Simulation summary

| Formula | Space group | Case | Method | Cell parameter a [Å] | Cell parameter along the c axis [Å] | D_calc [g/cm3] | Average nearest-neighbor distance ⟨dNN⟩ [Å] | Smallest first-neighbour distance of oxygen [Å] | Longest O bond length in the first coordination shell [Å] | measured |
|---|---|---|---|---|---|---|---|---|---|---|
| tetragonal PbTiO3 | P4mm | +2% biaxial strain in the (001) plane | GGA-PBEsol | 3.946 | 4.033 | 8.014 | 2.018 | 1.788 | 1.991 | unstrained PbTiO3 (P4mm): density = 7.9 g/cm³ (single crystal); unstrained PbTiO3 (tetragonal perovskite, P4mm): a = 3.897 Å (ceramic, X-ray diffraction) |